Computed values

Task: estimate the DFT (r2SCAN) result for MoCo (space group P4/mmm) (-2% biaxial strain in the (001) plane) (remark: without LO-TO splitting).
Answer: top zone-centre optical mode 249 cm-1

Q: What does LAK give for Heusler MgNi2In (space group No. 225)?
A: The D(E) averaged from about 0.2 eV below to about 0.2 eV above EF is 0.650 states/eV per atom and the average Fermi velocity is 5.221 10⁵ m/s.

Task: estimate the DFT (r2SCAN) result for V4CrFe (space group No. 123) (+2% biaxial strain in the (001) plane, other dimensions held) (remark: without LO-TO splitting).
Answer: top zone-centre optical mode 331 cm-1

Q: What does DFT (r2SCAN) give for PtNi3S6 (space group No. 146)?
A: The softest optical mode frequency at q = 0 (negative if unstable) is 137.1 cm-1.

Q: What does PBEsol+D3(BJ) give for Li2AlH5 (space group No. 123)?
A: The average electron effective mass is 0.66 m0.

Q: What does HSE06+D3(BJ) give for WSTe (space group No. 160) (at 1.5 GPa)?
A: The theoretical minimum direct band gap is 2.021 eV.

Q: What does rigid-ion Morse (force field) give for NiAs-type barium oxide (-2.4% uniaxial strain along [1-100])?
A: The E(ε) − E(0) is 1.775 meV/atom and the uniaxial stress (tension positive) is -1.083 GPa.

In the lab, CuTe (Pmmn) shows a volume of 22.45 Å³/atom (diffraction).
Q: What does HSE06+D3(BJ) give for vulcanite copper monotelluride?
A: The V/N is 20 Å^3/atom.